Computed values

At the rev-vdW-DF2 level, monoclinic Bi2Te3 (bismuth telluride) in No. 12 (remark: doubtful: it relaxed to a cell whose proportions differ from the given one's by over 8%) shows a B0 of 27 GPa. When Bi2Te3 (R-3m) is measured, the bulk modulus is 28.1 GPa (powder, equation-of-state fit below 3.2 GPa).
At the EAM (force field) level, tetragonal Ta7Ti in No. 123 (under uniaxial strain of -1% in the [001] direction) shows a cell volume per atom of 17.9 Å³/atom.
At the PBEsol level, tetragonal PbFe5 in No. 123 (NM calculation) shows a cell volume per atom of 12.3 Å³/atom.
According to HSE06, triclinic CaAsP2 in No. 2 has an enthalpy of formation of -0.63 eV atom⁻¹.
According to MACE-MPA-0 (machine-learned potential), tetragonal SnSc2YC in No. 123 (remark: without LO-TO splitting) has a highest-frequency Γ mode without LO–TO splitting of 377 cm^-1.
At the r²SCAN+rVV10 level, rhombohedral WO2 (tungsten dioxide) in No. 160 (remark: doubtful: it includes the strain energy of another functional's geometry) shows an enthalpy of formation of -2.10 eV atom⁻¹. As measured, WO2 (P21/c) has a formation enthalpy of -589.6 kJ/mol (298 K, Kubaschewski thermochemical tables).
At the PET-MAD-S 1.6 (machine-learned potential) level, tetragonal SnHgSTe in No. 123 shows an enthalpy of formation of -0.14 eV atom⁻¹.
At the PBEsol level, tetragonal CrCs2ClBr5 in No. 107 shows a net spin moment of 0.23 μ_B/atom.
At the evGW0@PBEsol level, trigonal ordered In0.5Al0.5As in No. 156 shows a calculated electronic band gap of 1.10 eV.
According to HSE06, Fe4MnPdPt4Ni2 in P4mm has a net spin moment of 1.76 μ_B/atom.
According to OFR2, Ti4AgAl5 in P4/mmm (remark: doubtful: it includes the strain energy of another functional's geometry) has an enthalpy of formation of -0.37 eV atom⁻¹.
At the PBEsol0 level, rhombohedral C4Cl3CoO4Si in No. 146 (under 4.5 GPa pressure) shows a calculated electronic band gap of 5.99 eV.